Simulation summary

rubidium niobate in #38, with the lattice vectors of KNbO3
functional: SevenNet-l3i5 (machine-learned potential)
remark: without LO-TO splitting
ω_max(Γ): 593 1/cm

wurtzite InAs in P63mc, -2% biaxial strain in the (0001) plane
functional: DFT-HSE06
computed min. direct gap: 0.280 eV
measured: InAs (wurtzite, P63mc): band gap = 0.44 eV (nanostructure, 300 K, polarized photocurrent spectroscopy)